First-principles data

Within r2SCAN, NaLuSe2 [#166] is found to have a cell volume per atom of 25 Å³ per atom. SnSiGe2 [Fmm2] was studied in SOGGA, where its cell volume per atom equals 26 Å³ per atom. Within EAM (force field), AlCu [#191] is found to have a cell volume per atom of 15 Å³ per atom. Measurements on AlCu (C2/m) find a volume of 14.03 Å³/atom (diffraction). Au2CdGeS3Te [#8] was studied in PET-OMat-S (machine-learned potential), where its cell volume per atom equals 26 Å³ per atom. orthorhombic MgSiN2 [Pna21] was studied in r2SCAN+D4, where its cell volume per atom equals 10 Å³ per atom. Within r2SCAN, WO2 [#225] (+0.5% biaxial strain in the (001) plane) is found to have a cell volume per atom of 10 Å³ per atom. Experiment gives unstrained WO2 (P21/c) a volume of 11.09 Å³/atom (diffraction). Within r2SCAN, pyrite-type PtP2 [Pa-3] is found to have a cell volume per atom of 16 Å³ per atom. Experiment gives PtP2 (Pa-3) a volume of 15.40 Å³/atom (diffraction). MgZnO2 [#59] (+1.5% biaxial strain in the (100) plane) was studied in PBEsol, where its cell volume per atom equals 10 Å³ per atom. Within HSE06, Ta2NbMoC3 [#160] is found to have a cell volume per atom of 12 Å³ per atom. Within r2SCAN+D3(BJ), Cd2Hg3S3Se2 [Imm2] (+2.4% biaxial strain in the (001) plane) is found to have a cell volume per atom of 27 Å³ per atom. Within HSE06, L10 VRh is found to have a cell volume per atom of 13 Å³ per atom. In the lab, it shows a volume of 13.58 Å³/atom (diffraction). Sn4SiGe3 [#8] (+1% uniaxial strain along [001]) was studied in GFN1-xTB (tight binding), where its cell volume per atom equals 27 Å³ per atom. Within PET-MAD-S 1.6 (machine-learned potential), TiIn4N5 [#119] is found to have a cell volume per atom of 15 Å³ per atom. CuInTe2 [I-42d] was studied in BEEF-vdW, where its cell volume per atom equals 32 Å³ per atom. Experiment gives CuInTe2 (I-42d) a volume of 29.33 Å³/atom (diffraction). Within PET-OMAD-S (machine-learned potential), TaNbRu2 [#123] is found to have a cell volume per atom of 16 Å³ per atom. Sr2ScTaO6 [P4/mmm] was studied in r2SCAN, where its cell volume per atom equals 13 Å³ per atom. Ag4ZnCuAl2 [Cmmm] was studied in HSE06, where its cell volume per atom equals 16 Å³ per atom. SnO2 [#40] was studied in PET-OMAD-S (machine-learned potential), where its cell volume per atom equals 22 Å³ per atom. Experimentally, SnO2 (P42/mnm) has a volume of 11.92 Å³/atom (diffraction). Within PBEsol, TiNb3C2N2 [I4/mmm] is found to have a cell volume per atom of 10 Å³ per atom. orthorhombic CuGeO3 [Pmma] (+0.5% biaxial strain in the (001) plane) was studied in MACE-MPA-0+D3(BJ) (machine-learned potential) (remark: not the ground state), where its cell volume per atom equals 12 Å³ per atom. In experiments on unstrained CuGeO3 (Pmma), the volume is 11.95 Å³/atom (diffraction). Within LDA, BaCuP [#187] is found to have a cell volume per atom of 22 Å³ per atom. Within PBEsol, InAlN2 [#156] (-1.6% uniaxial strain along [1-100]) is found to have a cell volume per atom of 13 Å³ per atom. Within TPSS, HfAgCu [P4/nmm] is found to have a cell volume per atom of 17 Å³ per atom. Within mBEEF, Ti4AuSiN2 [#187] is found to have a cell volume per atom of 13 Å³ per atom.